Calculated properties

barium lead hafnium oxide (BaPbHf2O6) [Fm-3m, No. 225] was studied in HSE06+BSE, where its n(589 nm) with excitonic effects equals 2.460.
Within PBEsol, MoPt2Se4STe [Cm, No. 8] is found to have a formation enthalpy of -0.32 eV atom⁻¹.
barium nickelate (BaNiO3) [P63mc, No. 186] (biaxially strained by +2% in the (10-10) plane) was studied in PET-OMat-S (machine-learned potential) (remark: doubtful), where its E_strained − E_unstrained equals 5.793 meV atom⁻¹ and its avg. in-plane stress (+ = tension) equals 3.107 GPa.
V3Si5Ge [C2] was studied in PET-MAD-S 1.6 (machine-learned potential), where its average volume per atom equals 12.7 Å³ per atom.
Zr2GeBiTe2 [P-4m2, No. 115] was studied in vdW-DF2, where its average DOS within approximately ±0.2 eV of the Fermi level equals 0.427 states/eV per atom.
As measured, Sr2YTaO6 (P21/c) at ambient pressure has a band gap of 4.7 eV (powder, diffuse reflectance). Within HSE06, double perovskite strontium yttrium tantalate (under 12 GPa pressure) is found to have a calculated electronic band gap of 5.60 eV.
Within HSE06, intermetallic La4Ru4AlGa [C2, No. 5] (biaxially strained by +2.4% in the (100) plane) is found to have an average volume per atom of 22.5 Å³ per atom.
Within PET-MAD-S 1.6 (machine-learned potential), intermetallic RhCu7 [Fm-3m, No. 225] (biaxially strained by -1% in the (001) plane) is found to have an E_strained − E_unstrained of 1.237 meV atom⁻¹ and an avg. in-plane stress (+ = tension) of -1.755 GPa.
Within PET-OMat-S (machine-learned potential), intermetallic MnAu8Cu2 [C2/m, No. 12] (under biaxial strain of +1.5% in the (100) plane, other dimensions fixed) is found to have an E_strained − E_unstrained of 6.115 meV atom⁻¹ and an avg. in-plane stress (+ = tension) of 3.780 GPa.
Within HSE06+D3, C2HgN2 [I-42d, No. 122] (sheared by +1.5% between the [110] and [001] axes) is found to have a calculated minimum vertical band gap of 6.489 eV, a hole conductivity effective mass (directional harmonic mean) of 2.359 m_0, an E_strained − E_unstrained of -0.301 meV atom⁻¹ and a shear stress τ of 0.062 GPa.
intermetallic Co7Sn [Fm-3m, No. 225] (+0.8% uniaxial deformation along [110]) was studied in MACE-MPA-0 (machine-learned potential), where its E_strained − E_unstrained equals 0.497 meV atom⁻¹ and its stress along the uniaxial loading direction (positive for tension) equals 1.625 GPa.
Within WC, NaLiGeTeO6 [R3, No. 146] (remark: doubtful: it includes the strain energy of another functional's geometry) is found to have a formation enthalpy of -1.64 eV atom⁻¹.
Within r2SCAN, Li3AgLu4Te8 [P-3m1] is found to have an average volume per atom of 27.8 Å³ per atom.
Within PBE0, sodium bismuth tin oxide (NaBiSn2O6) [Cmm2, No. 35] is found to have a calculated minimum vertical band gap of 4.553 eV.
Experimentally, unstrained CaZrO3 (Pnma) has a volume of 12.87 Å³/atom (diffraction). Within PBEsol, lakargiite (calcium zirconate) (+1.6% uniaxial deformation along [010]) is found to have an average volume per atom of 12.9 Å³ per atom.
intermetallic Ti3Sn [Pm-3m, No. 221] was studied in RPA@r²SCAN, where its formation enthalpy equals -0.32 eV atom⁻¹.